Q: What does r2SCAN give for V5C4 in I4/m, tetragonal?
A: The shear modulus is 167 GPa and the Young's modulus is 408 GPa.

Q: What does r2SCAN give for BeV2B2 in P4/mbm, tetragonal?
A: The volume is 9 Å³/atom.

Task: estimate the PBE result for RePbO4Cl in Pmn2_1, orthorhombic.
Answer: volume 20 Å³/atom
Experiment gives RePbO4Cl (Pmn21) a volume of 17.10 Å³/atom (173 K, diffraction).

Q: What does r2SCAN+rVV10 give for BiAgCs2F6 in I4/m, tetragonal?
A: The formation energy is -2.5 eV/atom.